Within r²SCAN, a two-dimensional (2D) nanosheet of Si₄H is found to have an E_vac − E_VBM of 4.9 eV.
In₃PAsSb(112̄0) surface [P3m1, No. 156] (6.6 Å film) was studied in HSEsol, where its calculated bandgap energy equals 1.0 eV.
A (010)-oriented film of WGeSi (about 8 Å thick ({001} on the underlying tetragonal axes), with Pd for the outermost Ge) was studied in GGA-PBE, where its calculated bandgap energy equals 0.0 eV.
Au₂ZnSiO₄ [P3̄m1, No. 164] was studied in r²SCAN (remark: doubtful), where its density of states within about 0.4 eV of the Fermi energy equals 0.518 states/eV per atom.
Tungsten-site molybdenum (Mo_W) (site 2 of 2) in TaNbW₂S₈ (tantalum niobium tungsten sulfide) [P1, No. 1] (1 in 4) was studied in LDA (remark: doubtful: it includes the strain energy of another functional's geometry), where its substitution energy E_sub equals -0.3 eV.
Al substituting for Cd in CdHgBr4 [P-4m2] (under +2% of biaxial strain in the (001) plane, 1 in 4) was studied in GGA-PBE (remark: doubtful: it includes the strain energy of another functional's geometry), where its substitution energy E_sub equals 0.3 eV.
Within GGA-PBE, Ga₆PN₅ [P31m, No. 157] is found to have a heat of formation of -0.3 eV/atom.
Bi2Se3 [C2/m] was studied in vdW-DF-C09, where its average volume per atom equals 29 Å³ per atom. Measurements on Bi2Se3 (R-3m) find a volume of 28.38 Å³/atom (diffraction).
Within r²SCAN, a two-dimensional (2D) nanosheet of ordered In₀.₅Ga₀.₅S [P3m1, No. 156] (2 layers) (remark: doubtful) is found to have an E_vac − E_VBM of 6.6 eV.
Within PET-OMat-S (machine-learned potential), PdNiInSb [Pmn21] is found to have a lowest optical-branch frequency at the BZ center (negative for an imaginary mode) of 52.62 cm^-1.
Al substituting for B in AlB2-type HfB2 [P6/mmm] (under +1.6% of biaxial strain in the (0001) plane, 1 in 16) was studied in GGA-PBEsol, where its density of states within about 0.4 eV of the Fermi energy equals 0.090 states/eV per atom.
The (110) surface of ScZrGa2 [Pmmm] (9.6 Å film) was studied in GGA-PBEsol, where its density of states within about 0.2 eV of the Fermi energy equals 0.890 states/eV per atom.
The (001) face of Li₂PtF₆ (lithium platinum fluoride) [P4₂/mnm, No. 136] (13.7 Å film) was studied in GGA-PBEsol, where its electron affinity equals 4.6 eV.
Within r²SCAN, the (010) face of Cu-Ni-Sn compound Cu₂NiSn [P2₁/m, No. 11] (8.6 Å film) is found to have a density of states within about 0.2 eV of the Fermi energy of 0.435 states/eV per atom.
A neutral germanium vacancy defect (Vac_Ge) (site 3 of 3) in SnSi₃CGe₃ [R3m, No. 160] (32-atom cell, from the pure elements) was studied in PET-OMat-S (machine-learned potential), where its E_form equals 3.0 eV.
Within mBJ, N substituting for O (next to 3 O, 2 Ta and 2 Y) in YTaO4 [P21] (1 in 16) is found to have a net spin magnetization integrated over the cell of 1 μB and a maximum spin magnetic moment on a single atom of 0.563 μB.
Selenium-site phosphorus (P_Se) in 1T-TaSe₂ [P3̄m1, No. 164] (under -3% of biaxial strain in the (0001) plane, 5.56% P) was studied in rev-vdW-DF2, where its density of states within about 0.4 eV of the Fermi energy equals 0.396 states/eV per atom.
A (111)-oriented film of Cu (about 10 Å thick, with Au for the outermost Cu) was studied in GGA-PBE, where its calculated bandgap energy equals 0.0 eV.
ordered Si₀.₅Sn₀.₅ [Amm2, No. 38] was studied in GGA-PBEsol, where its heat of formation equals 0.1 eV/atom.
ZrTe₂ (zirconium telluride) [P3̄m1, No. 164] was studied in PET-OMAD-S (machine-learned potential) (remark: doubtful: it includes the strain energy of another functional's geometry), where its heat of formation equals -0.9 eV/atom. When it is measured, the formation enthalpy is -294.1 kJ/mol (powder, 298.15 K, fluorine combustion calorimetry).
A neutral aluminum-on-silver antisite (Al_Ag) in Ag-Al compound AgAl₆ [C2/m, No. 12] (28-atom cell, Al-rich) was studied in AM05 (remark: doubtful: it includes the strain energy of another functional's geometry), where its E_form equals -0.1 eV.
FeCoB (iron cobalt boride) [Ima2, No. 46] was studied in GGA-PBEsol, where its heat of formation equals -0.4 eV/atom.
Within GGA-PBEsol, LiCuIn₂Te₄ (lithium copper indium telluride) [I4̄, No. 82] is found to have a calculated bandgap energy of 0.6 eV.
A neutral tellurium-on-phosphorus antisite (Te_P) in a sheet of AsPTe₃ (30-atom cell, from the pure elements) was studied in LDA (remark: doubtful), where its E_form equals 0.8 eV.
Within GGA-PBE, a (101̄0)-oriented film of MnNbAs₂ (manganese niobium arsenide) (about 9 Å thick) is found to have a density of states within about 0.2 eV of the Fermi energy of 0.734 states/eV per atom, a spin polarisation near the Fermi level of -31.72 % and a maximum spin magnetic moment on a single atom of 3.321 μB.
Within r²SCAN, ordered Sn₁.₅Ge₁.₅N₄ [P6̄, No. 174] is found to have an effective mass of electrons of 0.18 m_0.
Within GGA-PBEsol, substitutional phosphorus (P_Ge) in Ge [P3̄m1, No. 164] (1 in 36) is found to have a substitution energy E_sub of 0.3 eV.
Within r²SCAN, magnesium-site bismuth (Bi_Mg) (site 1 of 2) in Mg₂GeSiN₄ [P2₁, No. 4] (1 in 8) is found to have a calculated widest band gap in the vicinity of the Fermi level of 1.186 eV and a calculated HOMO-LUMO gap of 0.701 eV.
In₄N₃Cl₃ [Cm, No. 8] was studied in PBEsol+D3(BJ) (remark: doubtful: the gap is so narrow that the bands may be crossed or inverted), where its calculated smallest direct gap equals 0.470 eV.
ordered InP₀.₂₅As₀.₇₅ [Amm2, No. 38] was studied in GFN1-xTB (tight binding), where its average volume per atom equals 28 Å³ per atom.
Within MACE-MPA-0 (machine-learned potential), titanium-site aluminum (Al_Ti) in MgB₂TiO₆ [R3̄, No. 148] (1 in 4) is found to have a substitution energy E_sub of 1.2 eV.
Within GGA-PBEsol, a neutral Li interstitial in KBe2BO3F2 [R32] (36-atom cell, from the pure elements) is found to have an E_form of 1.6 eV.